| Compound | Space group | Case | Method | Volume per atom [Å3/atom] | observed |
|---|---|---|---|---|---|
| PrThRh2 | Amm2 | - | r2SCAN meta-GGA | 23.1 | - |
| ZrAsTe | Immm | - | r2SCAN meta-GGA | 24.1 | - |
| NaCa4Ti4TaSi5O25 | P1 | - | r²SCAN+U | 11.7 | - |
| ScIn2Te4 | R-3m | - | r²SCAN+rVV10 | 33.9 | - |
| Cu2V2O7 | Fdd2 | - | r2SCAN meta-GGA | 12.8 | volume = 12.71 Å³/atom (diffraction) |
| tohdite (Al5O7(OH)) | - | - | HSE06 hybrid DFT | 8.4 | - |
| NbP (niobium phosphide) | Fm-3m | spin polarisation off | r2SCAN meta-GGA | 16.2 | - |
| TiPdCu2 | Pmmn | - | r2SCAN meta-GGA | 13.4 | - |
| Sc2InN | P63/mmc | spin polarisation off | r²SCAN+rVV10 | 17.0 | - |
| delafossite silver ferrite | R-3m | - | HSE06 hybrid DFT | 12.5 | volume = 12.39 Å³/atom (diffraction) |
| HfZr3C2 | P-3m1 | spin polarisation off | r2SCAN meta-GGA | 17.2 | - |
| YSc2Mg2 | I4/mmm | - | DFT (PBEsol) | 24.5 | - |
| Ra8HfTi7O24 | I4mm | - | r2SCAN meta-GGA | 14.0 | - |
| CaF2-type nickel disilicide | - | - | r2SCAN meta-GGA | 13.0 | volume = 13.17 Å³/atom (diffraction) |
| NiGa5 | I4/mcm | - | r2SCAN meta-GGA | 15.8 | - |
| Sr4Bi2S | I4/mmm | - | r²SCAN+rVV10 | 37.5 | - |
| Na6UMo4O18 | P-1 | - | r2SCAN meta-GGA | 15.0 | volume = 14.95 Å³/atom (diffraction) |
| Cu8Sn | I4/mmm | - | DFT (PBEsol) | 12.4 | - |
| Y4SnN3 | P63/mmc | - | r²SCAN+rVV10 | 17.5 | - |
| Ba2SrTeO6 | R-3 | - | HSE06 hybrid DFT | 15.8 | - |
| beta-gallium oxyhydroxide | - | - | r²SCAN+rVV10 | 7.8 | GaO(OH) (Pnma): volume = 8.22 Å³/atom (293 K, diffraction) |
| Be8CoAl8Si7N24 | P1 | - | PBE0 | 9.1 | - |
| TiPt8 | I4/mmm | - | r²SCAN+rVV10 | 15.0 | volume = 14.96 Å³/atom (diffraction) |
| Y5SnTe5 | C2/m | - | r²SCAN+rVV10 | 31.6 | - |
| La12Y11InO24(O2)12 | Cm | - | r2SCAN meta-GGA | 14.1 | - |
| SmNiGa2 | Cmmm | - | r2SCAN meta-GGA | 18.4 | - |
| W2As3 | C2/m | - | r²SCAN+rVV10 | 17.3 | - |
| Cu4Te5Se | Pmmn | - | r2SCAN meta-GGA | 24.0 | - |
| La27Ir17Au | P1 | - | r2SCAN meta-GGA | 26.9 | - |
| alpha-lithium gallate | - | - | r2SCAN meta-GGA | 8.8 | LiGaO2 (Pna21): volume = 10.75 Å³/atom (diffraction) |
| Cu8NiGa7O16 | P1 | - | r2SCAN meta-GGA | 11.7 | - |
| Ti47MnIn16 | Cm | - | r2SCAN meta-GGA | 18.2 | - |